First-principles data

Task: estimate the rev-vdW-DF2 result for a neutral S-on-Se antisite (next to 3 W) in W3MoS5Se3 (Pm) (24-atom cell).
Answer: computed maximum gap around the Fermi energy 0.928 eV and computed ε(lowest unoccupied) − ε(highest occupied) 0.928 eV

Task: estimate the HSE06@PBE result for the (010) surface of AlBN2 (Cm) (8.2 Å film).
Answer: computed smallest direct gap 3.308 eV

Task: estimate the GGA-PBEsol result for a Cl substitutional on B (site 1 of 3) in omega-WB2 (1/32 substitution).
Answer: electronic DOS in a window of about ±0.4 eV centered on the Fermi energy 0.304 states/eV per atom

Q: What does PET-MAD-S 1.6+D3(BJ) (machine-learned potential) give for 6H-CdI2 (P-3m1)?
A: The cell volume per atom is 35.5 Å³/atom.
Experimentally, CdI2 (P3m1) has a volume of 35.47 Å³/atom (diffraction).

Task: estimate the r²SCAN result for a (100) slab of IrCo2Ni (approximately 10 Å in thickness, {100}-oriented in the parent tetragonal frame, platinum in place of the outermost cobalt).
Answer: electronic DOS in a window of about ±0.2 eV centered on the Fermi energy 0.932 states/eV per atom, spin polarisation near the Fermi level -47.94 % and maximum site-projected spin moment 2.108 Bohr magnetons

Q: What does GGA-PBE give for SnSiO4 (C2)?
A: The cell volume per atom is 18.4 Å³/atom.

Q: What does DFT-LDA give for a GaSbP6(11-20) slab (R3m) (18.2 Å slab)?
A: The workfunction is 5.01 eV.

Task: estimate the GGA-PBE result for a MnNbC2(10-10) slab (P63/mmc) (9.8 Å slab) (remark: doubtful).
Answer: workfunction 4.41 eV

Q: What does HSE06@PBE give for MgPbSeTe (R3m)?
A: The computed electronic band gap is 0.90 eV.

Q: What does GGA-PBEsol give for Cd2Zn2S3Se (Pm) (remark: doubtful)?
A: The average electronic part of the relative permittivity is 6.669 and the directionally averaged long-wavelength refractive index is 2.583.

Q: What does GGA-PBEsol give for LaY3Al4O12 (Im-3m) (remark: doubtful: the cell and its end members may not have kept one structure)?
A: The alloy formation enthalpy from the Pm-3m parent compounds LaAlO3 and YAlO3 is 2.803 meV per atom.

Task: estimate the DFT-LDA result for a neutral Re vacancy in a sheet of MoReS4 (36-atom cell).
Answer: thickness d from the bottommost to the topmost atom 3.136 Å, average nearest-neighbor outward relaxation at the defect site -0.003 Å and displacement d_max of the most displaced host atom 0.187 Å

Q: What does MACE-MPA-0 (machine-learned potential) give for Al4PSb3 (I-42m)?
A: The formation energy from the elements is -0.24 eV/atom.

Q: What does GGA-PBE give for a nanosheet of WSeTe?
A: The unit cell dimension a is 3.431 Å and the thickness d from the bottommost to the topmost atom is 3.496 Å.

Q: What does HSE give for the (10-10) surface of ScInN2 (R-3m) (3.8 Å film)?
A: The valence band maximum below the vacuum level is 4.82 eV.

Q: What does PBEsol+D3(BJ) give for a sheet of Sn2GeSe6 (P-31m) (2 layers)?
A: The electron affinity (EA) is 5.42 eV.

Q: What does GGA-PBE give for a NbVO5(010) slab (Cm) (5.5 Å slab)?
A: The valence band maximum below the vacuum level is 6.28 eV.

Q: What does PET-OMAD-S (machine-learned potential) give for a neutral Ge vacancy in LaCu2Ge2 (I4/mmm) (25-atom cell, from the pure elements)?
A: The defect formation enthalpy ΔHf is 1.71 eV.

Task: estimate the DFT-LDA result for a (0001) slab of Au2Ag (~14 Å slab cut parallel to the {111} planes of the cubic parent structure) (remark: doubtful).
Answer: workfunction 5.24 eV

Q: What does DFT-LDA give for Sn2Si3C2Ge3 (Cm)?
A: The electronic DOS in a window of about ±0.2 eV centered on the Fermi energy is 0.098 states/eV per atom.

Q: What does PBE+D3 give for InGaSb2 (P3m1) (remark: doubtful: it includes the strain energy of another functional's geometry)?
A: The formation energy from the elements is -0.10 eV/atom.

Task: estimate the GGA-PBE result for the (100) surface of CoFe (Cmmm) (9.9 Å film).
Answer: avg. NN distance rNN 2.412 Å, slab thickness between the outermost nuclei 8.444 Å and closest atom–atom distance 2.376 Å

Task: estimate the DFT-LDA result for a neutral Ni-on-Ag antisite defect in RuNi2AgAl4 (P4/mmm) (supercell size: 32 atoms).
Answer: electronic DOS in a window of about ±0.4 eV centered on the Fermi energy 0.448 states/eV per atom

Q: What does r²SCAN give for the (001) surface of CrB-type CaSi (Cmcm) (7.7 Å film) (remark: doubtful: it includes the strain energy of another functional's geometry)?
A: The γ_surf is 0.85 J m⁻².